Computed values

Calculations on BaSrSbVO$_6$ [Pm] with PBE yield an E$_f$ of -2.28 eV/atom.
With optB88-vdW, we obtain for a (110)-oriented GaAlN$_2$ surface [P4/mmm] (16.6 Å film) a valence band maximum below the vacuum level of 4.59 eV.
Calculations on Ba$_3$NP [Pm$\bar{3}$m] with PBEsol yield a maximum zone-centre phonon frequency ω$_{max}$ of the modelled cell of 376.3 cm⁻¹.
Calculations on a neutral missing Ti atom in Zr$_3$TiN$_4$ [Pm$\bar{3}$m] (32-atom cell) with r2SCAN yield a density of electronic states g(E) within roughly 0.4 eV on either side of the Fermi level of 0.359 states/eV per atom.
With r2SCAN+D3(BJ), we obtain for AlCl₃ [C2/m, monoclinic] an average volume per atom of 22.2 Å³ per atom. Measurements on it find a volume of 22.09 Å³/atom (diffraction).
Calculations on a neutral Ga-on-S antisite defect in Ga$_4$Se$_3$S [P3m1] (32-atom cell, from the pure elements) with LDA (remark: doubtful: it includes the strain energy of another functional's geometry) yield a formation energy of 3.02 eV.
With optB88-vdW, we obtain for LiPd$_7$ [Fm$\bar{3}$m] (remark: doubtful) a density of electronic states g(E) within roughly 0.4 eV on either side of the Fermi level of 1.149 states/eV per atom.
With PBEsol, we obtain for a thin film exposing the (001) face of CuAl$_5$ (about 13 Å thick ({111} on the underlying cubic axes)) a calculated E$_g$ of 0.00 eV.
Calculations on a (11$\bar{2}$0)-oriented K$_2$HCl surface [R$\bar{3}$m] (4.3 Å film) with r2SCAN yield a valence band maximum below the vacuum level of 4.26 eV.
Calculations on Nb replacing Hf (site 1 of 2) in Ni3Ti-type HfPt$_3$ (1 in 8) with r2SCAN+rVV10 yield a density of electronic states g(E) within roughly 0.4 eV on either side of the Fermi level of 0.244 states/eV per atom.
Calculations on the (110) surface of InAlN2 [I-42d] (6.6 Å film) with PBE+rVV10L (remark: doubtful: it includes the strain energy of another functional's geometry) yield a specific surface energy of 1.96 J/m2.
Calculations on a neutral missing Ge atom (site 2 of 3) in a sheet of GeP (36-atom cell) with HSEsol (remark: doubtful: the step to a band edge, which was taken from another method's bands, may not hold here) yield a valence band maximum below the vacuum level of 5.88 eV.